Calculated properties

DFT (PBEsol) gives Sn2GeSiO8 (#10) (biaxially strained by +4.5% in the (001) plane) an average volume per atom of 10.8 Å^3/atom.
EAM (force field) predicts that the Ni-Ag-Cu compound NiAgCu2 (#11) has an average volume per atom of 13.4 Å^3/atom.
DFT (PBEsol) predicts that lanthanum iron aluminum oxide (La3FeAl2O9) (#123) has an average volume per atom of 10.8 Å^3/atom.
DFT (PBEsol) predicts that low cristobalite (SiO2) (at a pressure of 7.5 GPa) has an average volume per atom of 11.2 Å^3/atom. Experimentally, SiO2 (P41212) at ambient pressure has a volume of 14.36 Å³/atom (301 K, diffraction).
MACE-MPA-0 (machine-learned potential) gives lanthanum yttrium oxide (LaYO3) (#8) an average volume per atom of 15.5 Å^3/atom.
DFT (PBEsol) predicts that L12 Pt3Ga (Pm-3m) has an average volume per atom of 14.7 Å^3/atom. Experimentally, Pt3Ga (P4/mbm) has a volume of 14.76 Å³/atom (diffraction).
r2SCAN meta-GGA predicts that Na3SbO4 (#218) (biaxially strained by +2% in the (111) plane) has an average volume per atom of 15.0 Å^3/atom. As measured, unstrained Na3SbO4 (P2/c) has a volume of 12.21 Å³/atom (diffraction).
DFT (PBEsol) predicts that indium gallium phosphide (In3Ga2P5) (#160) has an average volume per atom of 23.2 Å^3/atom.